formula	space group	case	theory	result	lab value
ZrReS3Te	No. 156	on the lattice of MoReS3Te	PBE+D3(BJ)	density of states within about 0.2 eV of the Fermi level 0.971 states/eV per atom	-
MgCdZnO3	No. 8	-	PBEsol	shortest distance from O to its first shell of neighbours 1.964 Å; longest distance from O to its first shell of neighbours 2.199 Å	-
CoAgZn2	No. 123	+1% biaxial strain in the (001) plane, other dimensions held	PBE	mean distance to the nearest neighbour 2.587 Å; shortest distance from Zn to its first shell of neighbours 2.505 Å; longest distance from Zn to its first shell of neighbours 2.893 Å	-
MnBi (manganese bismuth)	No. 194	-2.25% biaxial strain in the (11-20) plane, other dimensions held	revTPSS	theoretical band gap 0.00 eV	unstrained MnBi (low-temperature phase, NiAs type, P63/mmc): band gap = 0 eV (metallic, no gap)
InGaAlN3	No. 156	-	PET-OMat-S (machine-learned potential)	energy of formation -0.25 eV/atom	-
hexagonal dicobalt germanide	-	at 4.5 GPa	r2SCAN+rVV10	density of states within about 0.2 eV of the Fermi level 0.870 states/eV per atom	-
InGa3As2Sb2	Pm	-1% biaxial strain in the (001) plane	CHGNet 0.3.0+D3(BJ) (machine-learned potential)	volume 26.7 Å³/atom	-
YFe2CoH6	Amm2	on the lattice of YV2CoH6	LDA	net moment 0.36 μB/atom	-
Pb4GeSeTe4	No. 160	+1.6% biaxial strain in the (0001) plane	PBEsol	lattice constant a 4.490 Å; lattice constant c 53.76 Å; density 7.913 g/cm³; mean distance to the nearest neighbour 3.095 Å; shortest distance from Se to its first shell of neighbours 2.972 Å; longest distance from Se to its first shell of neighbours 3.026 Å	-
Hf3N2O3	Cmcm	-2.25% uniaxial strain along [100], other dimensions held	PBEsol	theoretical band gap 3.27 eV	-
ScAlN2	P3m1	-	LDA	volume 11.9 Å³/atom	-
Y3Sc2AlN6	No. 156	-	MACE-MPA-0 (machine-learned potential)	volume 12.6 Å³/atom	-
As3N5	No. 44	-2.4% biaxial strain in the (100) plane	r2SCAN+rVV10	mean electron mass 0.24 m_e	-
Be3MgO4	No. 121	-	r2SCAN+rVV10	bulk modulus 195 GPa	-
Na8InHg3Pb4	No. 187	-1.5% biaxial strain in the (0001) plane	PET-MAD-S 1.6 (machine-learned potential)	volume 28.5 Å³/atom	-
VPb2	No. 180	-	optB86b-vdW	density of states within about 0.2 eV of the Fermi level 0.761 states/eV per atom; spin polarisation near the Fermi level 13.09 %; largest spin moment on one atom 1.168 μB	-
Li4CaN2	I41/amd	-	PBEsol	mean electron mass 0.30 m_e	-
MgLa2GeO6	No. 123	-	r²SCAN	density 6.745 g/cm³; mean distance to the nearest neighbour 2.038 Å; lattice constant a 3.880 Å; lattice constant c 7.699 Å; mean distance from the Ge site to its 6 nearest neighbours 1.895 Å	-
Pt3NiGeSi3	No. 6	-	SevenNet-l3i5 (machine-learned potential)	volume 15.0 Å³/atom	-
Li3TaO4 (lithium orthotantalate)	No. 31	-0.5% uniaxial strain along [001]	HSE06	theoretical band gap 7.02 eV	unstrained Li3TaO4 (alloy, Fm-3m): band gap = 4.65 eV
TaRuN2	No. 156	-	PBE	volume 12.6 Å³/atom	-
LiIrGa2	Fm-3m	-	PBEsol	bulk modulus 142 GPa	-
Li6CS	No. 187	-	PBE	bulk modulus 38 GPa	-
KLaTi2O6	No. 225	-	MS2	mean electron mass 0.58 m_e	-